Calculated properties

KAg2SbS4 (I-42m) was studied in PBE+D3, where its cell parameter a equals 6.838 Å and its c-axis lattice parameter equals 8.390 Å. In the lab, it shows a = 6.886, c = 8.438 Å (crystal structure determination).

Within r2SCAN+rVV10, RbInS2 (C2/c, no. 15) is found to have a cell parameter a of 11.079 Å, a lattice constant b of 11.079 Å, a c-axis lattice parameter of 15.595 Å and a unit cell parameter beta of 100.26 deg. As measured, RbInS2 (C2/c) has a = 11.065, b = 11.064, c = 15.58 Å (single crystal, 153 K, single-crystal X-ray diffraction, on the paper's own axes).

Within revPBE, cubic cesium lead chloride (Pm-3m, no. 221) is found to have a cell parameter a of 5.834 Å. Experimentally, it has a = 5.605 Å (cubic).

half-Heusler GdPdBi was studied in r²SCAN, where its cell parameter a equals 6.729 Å. In experiments on GdPdBi (F-43m), a = 6.691 Å (300 K, powder X-ray diffraction).

Within r²SCAN, B11 TiAu (P4/nmm) is found to have a cell parameter a of 3.326 Å and a c-axis lattice parameter of 6.085 Å. In experiments on it, a = 3.335, c = 6.028 Å.

Ag5SbS4 (Cmc21) was studied in MS2 (remark: it relaxed far from the starting structure), where its cell parameter a equals 7.760 Å, its lattice constant b equals 12.420 Å and its c-axis lattice parameter equals 8.424 Å. Experiment gives Ag5SbS4 (Cmc21) a = 7.84, b = 12.47, c = 8.54 Å (diffraction, on the paper's own axes).

Within r²SCAN, uranium diboride (UB2) (P6/mmm, no. 191) is found to have a cell parameter a of 3.086 Å and a c-axis lattice parameter of 4.054 Å. When UB2 (P6/mmm) is measured, a = 3.131, c = 3.987 Å (AlB2 type).

Within HSE06, calcium metaniobate (CaNb2O6) (Pbcn, no. 60) is found to have a cell parameter a of 14.981 Å, a lattice constant b of 5.826 Å and a c-axis lattice parameter of 5.196 Å. Experimentally, it has a = 14.981, b = 5.749, c = 5.224 Å (powder, X-ray diffraction, on the paper's own axes).

Within rVV10, ytterbium hexaboride (YbB6) (Pm-3m, no. 221) is found to have a cell parameter a of 4.119 Å. Experimentally, it has a = 4.14 Å (cubic).

Within PBEsol, rubidium tetrachloroaurate (RbAuCl4) (C2/c, no. 15) is found to have a cell parameter a of 12.310 Å, a lattice constant b of 5.853 Å, a c-axis lattice parameter of 9.915 Å and a unit cell parameter beta of 101.38 deg. Experimentally, it has b = 5.902 Å (crystal structure determination, on the paper's own axes).

DyCuGe (P63mc, no. 186) was studied in r2SCAN+D3, where its cell parameter a equals 4.201 Å and its c-axis lattice parameter equals 7.185 Å. Experiment gives DyCuGe (P63mc) a = 4.231, c = 7.179 Å (polycrystal, 300 K, powder XRD).

EuIrGe3 (I4mm) was studied in HSEsol, where its cell parameter a equals 4.401 Å and its c-axis lattice parameter equals 9.948 Å. When it is measured, a = 4.43, c = 10.041 Å (tetragonal BaNiSn3-type, powder XRD).

Within vdW-DF-cx, YAu2 (I4/mmm, no. 139) is found to have a cell parameter a of 3.688 Å and a c-axis lattice parameter of 8.962 Å. When it is measured, a = 3.691, c = 8.959 Å (MoSi2 type).

Within PBE, spinel magnesium chromite is found to have a cell parameter a of 8.390 Å. In the lab, it shows a = 8.334 Å (spinel).

Bi3(TeO6)(BO3) (P63, no. 173) was studied in HSE06+D3, where its cell parameter a equals 8.706 Å and its c-axis lattice parameter equals 5.804 Å. Experiment gives Bi3(TeO6)(BO3) (P63) a = 8.751, c = 5.898 Å (293 K, diffraction).

Within revPBE, SnP2S6 (R3, no. 146) (remark: it relaxed far from the starting structure) is found to have a cell parameter a of 6.237 Å and a c-axis lattice parameter of 27.221 Å. Experiment gives it a = 5.999, c = 19.424 Å (layered rhombohedral R3, hexagonal setting).

Within RPBE, chalcopyrite copper gallium telluride is found to have a cell parameter a of 6.174 Å and a c-axis lattice parameter of 12.321 Å. As measured, it has a = 6.013, c = 11.93 Å (chalcopyrite, 298 K).

cubic rubidium sulfide was studied in r2SCAN+D3, where its cell parameter a equals 7.708 Å. Measurements on it find a = 7.65 Å.

Within r2SCAN+rVV10, cubic thallium(III) oxide is found to have a cell parameter a of 10.564 Å. As measured, it has a = 10.534 Å (diffraction).

Within RPBE, Heusler Co2MnSi is found to have a cell parameter a of 5.671 Å. As measured, Co2MnSi (Fm-3m) has a = 5.65 Å (L2_1 Heusler).

Within revTPSS, TlAgSe2 (P-31m, no. 162) is found to have a cell parameter a of 10.237 Å and a c-axis lattice parameter of 7.379 Å. Experimentally, TlAgSe2 (P-31m) has a = 9.7, c = 8.25 Å (298 K).

Within r2SCAN+D3, tephroite (manganese orthosilicate) (remark: D3 may have made this false) is found to have a cell parameter a of 10.467 Å, a lattice constant b of 6.238 Å and a c-axis lattice parameter of 4.884 Å. As measured, Mn2SiO4 (Pnma) has a = 10.596, b = 6.257, c = 4.902 Å (diffraction, on the paper's own axes).

Within rev-vdW-DF2, NaCl-type thorium monosulfide is found to have a cell parameter a of 5.699 Å. In the lab, ThS (Fm-3m) shows a = 5.67 Å (NaCl type).

CeAl2 (Fd-3m) was studied in PBE, where its cell parameter a equals 7.959 Å. Experimentally, it has a = 8.06 Å (C15 (Cu2Mg type), diffraction).